HSE06@PBE run on indium gallium phosphide (InGaP2) (space group Pmn21, no. 31), -0.75% biaxial strain parallel to (001) finished: computed E_gap = 1.6 eV; vs expt.: unstrained Ga0.5In0.5P (alloy, F-43m): band gap 1.9 eV (298 K, direct, disordered, lattice-matched to GaAs, spectroscopic ellipsometry)
PBEsol run on MgGeO3 (magnesium metagermanate) (space group C2/m, no. 12), -1.5% biaxial strain parallel to (001) finished: volume per atom = 10 Å³ per atom; vs expt.: unstrained MgGeO3 (C2/c): volume 10.88 Å³/atom (293 K, diffraction)
r²SCAN+rVV10 run on tantalum tungsten molybdenum selenide (TaWMo2Se8) (space group Cm, no. 8), +1.5% uniaxial deformation along [010] (remark: doubtful) finished: density of states N(E) averaged over approximately EF ± 0.4 eV = 0.247 states/eV per atom
PBEsol run on Hf2Zr2CN3 (space group P-6m2) finished: mass density = 9.974 g/cc, avg. NN distance rNN = 2.277 Å, unit cell dimension a = 3.192 Å, lattice parameter c = 11.20 Å, average of the 6 shortest interatomic distances from the Zr site = 2.356 Å
PBE run on Ga3P2As (space group Imm2, no. 44) finished: mass density = 4.404 g/cc, avg. NN distance rNN = 2.398 Å, unit cell dimension a = 3.950 Å, unit-cell edge length b = 11.84 Å, lattice parameter c = 5.580 Å, average of the 4 shortest interatomic distances from the Ga site = 2.418 Å
MACE-MPA-0 (machine-learned potential) run on calcium tin oxide (CaSnO2) (space group Pmma, no. 51) finished: volume per atom = 17 Å³ per atom
SevenNet-0 (machine-learned potential) run on KCuO (space group P63/mmc) finished: C11 = 75.28 GPa, C12 = 79.33 GPa, C13 = 22.10 GPa, C33 = 72.10 GPa, C44 = 12.29 GPa
GFN1-xTB (tight binding) run on Al2PAs (space group R3m, no. 160) finished: compression modulus = 69 GPa
PBEsol run on In4BP3Sb2 (space group R3m) finished: formation energy from the elements = 0.2 eV/atom
PBE run on potassium niobium sulfide (KNbS3) (space group R3m, no. 160) finished: lowest ω_opt(Γ) (< 0 if imaginary) = 88.97 1/cm
r2SCAN run on PbS (lead sulfide), 2D slab finished: electron band mass = 0.17 mₑ
PBEsol run on In3GaTe4 (space group I422), -1.5% biaxial strain in the (110) plane finished: energy relative to the unstrained structure = 3.125 meV atom⁻¹, avg. in-plane stress (+ = tension) = -1.145 GPa